With PBEsol, we obtain for Mn3Co3Sn2 (P4mm, #99) (uniaxially strained by +1.5% along [100]) (remark: not the ground state) a volume of 13.2 Å³/atom. Calculations on SnGeO2 (P4mm) with LDA yield a volume of 14.9 Å³/atom. With PBEsol, we obtain for TiAl3O6 (R3) a volume of 9.1 Å³/atom. With r²SCAN, we obtain for Ag2AuSn (P3m1, #156) a volume of 19.6 Å³/atom. With PBEsol, we obtain for PbTi2SnO6 (P4/mmm, #123) (P = 4.5 GPa) a volume of 11.7 Å³/atom. With PBE, we obtain for NbRuC (P-62m, #189) a volume of 11.8 Å³/atom. Calculations on SnPb3Ge4 (P-43m) with PBEsol yield a volume of 30.6 Å³/atom. With r²SCAN, we obtain for Ni2AgSn (Fm-3m) a volume of 14.3 Å³/atom. With rev-vdW-DF2, we obtain for Cu3Pt (Pm-3m) a volume of 12.7 Å³/atom. With PBE, we obtain for Ta9Mn2Os4 (Cmm2, #35) a volume of 16.3 Å³/atom. With PBE, we obtain for Nb2O5 (Pbam) (+0.75% biaxial strain in the (010) plane) a volume of 17.9 Å³/atom. In the lab, unstrained Nb2O5 (C2/c) shows a volume of 11.91 Å³/atom (diffraction). With LDA, we obtain for Cu2InGaO4 (C2/m, #12) a volume of 12.1 Å³/atom. Calculations on Sr2ZnReO6 (Fm-3m, #225) with SevenNet-l3i5 (machine-learned potential) yield a volume of 12.9 Å³/atom. Experiment gives Sr2ZnReO6 (I4/m) a volume of 12.46 Å³/atom (diffraction). Calculations on Ca2GaTaO6 (I4/m, #87) with PBEsol yield a volume of 11.5 Å³/atom. Calculations on B3 zinc oxide with PET-OMat-S (machine-learned potential) yield a volume of 12.4 Å³/atom. In experiments on ZnO (P63mc), the volume is 11.90 Å³/atom (298 K, diffraction). With GFN1-xTB (tight binding), we obtain for 4H-germanium ((0001) in-plane biaxial strain of +3%) a volume of 25.3 Å³/atom. Experimentally, unstrained Ge (Fd-3m) has a volume of 22.63 Å³/atom (298 K, diffraction). Calculations on Ag2PdSn (Pm, #6) (uniaxially strained by -2% along [001]) with MACE-MPA-0 (machine-learned potential) yield a volume of 18.2 Å³/atom. With PBEsol, we obtain for In4P2AsSb (P-4m2, #115) (P = 2 GPa) a volume of 27.4 Å³/atom. Calculations on InGa3Sb3As (Amm2, #38) with PBEsol yield a volume of 28.6 Å³/atom. With GFN1-xTB (tight binding), we obtain for Ge7Sn (Cm) a volume of 25.2 Å³/atom. With PBE+U, we obtain for InGaV2O8 (P-3m1, #164) a volume of 13.6 Å³/atom. With PBE, we obtain for PbSiGe2 (P3m1, #156) ((11-20) in-plane biaxial strain of -2%) a volume of 26.8 Å³/atom. With revPBE, we obtain for Ta3CN2 (Imm2) a volume of 11.9 Å³/atom. With PBE, we obtain for GeSi4C5 (I-4m2, #119) a volume of 10.8 Å³/atom.